Simulation summary

zinc-blende indium monophosphide, -1.5% biaxial strain in (001), no Poisson relaxation by GW (G0W0@PBE) → computed lowest direct band-gap energy E_dir 1.342 eV; vs expt.: unstrained InP (F-43m): band gap 1.34 eV (298 K)
2H-carborundum, (10-10) in-plane biaxial strain of -2.25% by HSE06@PBE → computed lowest direct band-gap energy E_dir 4.963 eV; vs expt.: unstrained SiC (3C, F-43m): smallest direct gap 6.0 eV (298 K)
wurtzite cadmium monosulfide by r2SCAN meta-GGA → computed lowest direct band-gap energy E_dir 1.602 eV; vs expt.: band gap 2.4 eV (295 K)
zincite (zinc monoxide), under uniaxial strain of -1% in the [0001] direction by PBEsol+D3 → computed lowest direct band-gap energy E_dir 0.974 eV; vs expt.: unstrained ZnO (P63mc): band gap 3.3 eV (298 K)
LiBGeO4 [No. 82] by HSE06@PBE → computed lowest direct band-gap energy E_dir 6.920 eV
ScAgSe2 [No. 164], (0001) in-plane biaxial strain of +0.75% by B3LYP → computed lowest direct band-gap energy E_dir 2.253 eV
YAlN2 [No. 156], (0001) in-plane biaxial strain of +2% by HSE06@PBE → computed lowest direct band-gap energy E_dir 3.185 eV
YScInN3 [No. 107] by HSEsol → computed lowest direct band-gap energy E_dir 1.650 eV
zinc-blende cadmium(II) selenide [No. 216], (001) in-plane biaxial strain of +0.5% by DFT (PBE) → computed lowest direct band-gap energy E_dir 0.577 eV; vs expt.: unstrained CdSe (zincblende, F-43m): band gap 1.7 eV (300 K)
CaF2 [Fm-3m], at 10 GPa by GLLB-SC → computed lowest direct band-gap energy E_dir 13.84 eV; vs expt.: CaF2 (Fm-3m) at ambient pressure: smallest direct gap 12.1 eV (far-UV reflectance)
BaSiF6 (barium fluosilicate) [No. 166] by r2SCAN meta-GGA → computed lowest direct band-gap energy E_dir 8.778 eV
ordered Sc0.5Ga0.5N [No. 166], fixed ScInN2 cell by r2SCAN meta-GGA → computed lowest direct band-gap energy E_dir 1.600 eV
rock-salt strontium monosulfide by PW91 → computed lowest direct band-gap energy E_dir 2.904 eV; vs expt.: smallest direct gap 4.83 eV (NaCl structure, 2 K, at X)
Li2CN2 (dilithium cyanamide) [No. 139], under uniaxial strain of +2% in the [001] direction by DFT (PBE) → computed lowest direct band-gap energy E_dir 3.769 eV
O3-NaRhO2 [R-3m] by HSE06@PBE → computed lowest direct band-gap energy E_dir 3.255 eV; vs expt.: band gap 1.8 eV (298 K, UV-vis diffuse reflectance)
cooperite (platinous sulfide) by GW (G0W0@PBE) → computed lowest direct band-gap energy E_dir 1.215 eV; vs expt.: optical gap 0.8 eV (298 K)
rock-salt CaS [Fm-3m] by r2SCANh → computed lowest direct band-gap energy E_dir 4.262 eV; vs expt.: smallest direct gap 5.3 eV
c-boron nitride, (001) in-plane biaxial strain of -1.5% by DFT (PBEsol) → computed lowest direct band-gap energy E_dir 8.845 eV; vs expt.: BN (hexagonal (layered), P63/mmc): smallest direct gap 6.42 eV (film, 300 K, photocurrent excitation spectroscopy)
LiBO2 [I-42d] by mBJ → computed lowest direct band-gap energy E_dir 10.41 eV; vs expt.: LiBO2 (P21/c): optical gap 7.56 eV (vacuum-UV transmission cutoff)
In2AlAs2Sb [No. 119] by PBEsol0 → computed lowest direct band-gap energy E_dir 1.147 eV
rock-salt SrO [Fm-3m] by r2SCAN meta-GGA → computed lowest direct band-gap energy E_dir 3.846 eV; vs expt.: smallest direct gap 5.79 eV (at X, at an unstated temperature, by optical measurements, on a single crystal)
zinc-blende aluminium antimonide, under uniaxial strain of +3% in the [001] direction by HSE06 hybrid DFT → computed lowest direct band-gap energy E_dir 2.182 eV; vs expt.: unstrained AlSb (zincblende, F-43m): smallest direct gap 2.4 eV
ScAlN2 [P4/nmm] by SCAN → computed lowest direct band-gap energy E_dir 0.630 eV
RbBiS2 [R-3m], on the lattice of RbYS2 by DFT (PBE) → computed lowest direct band-gap energy E_dir 1.789 eV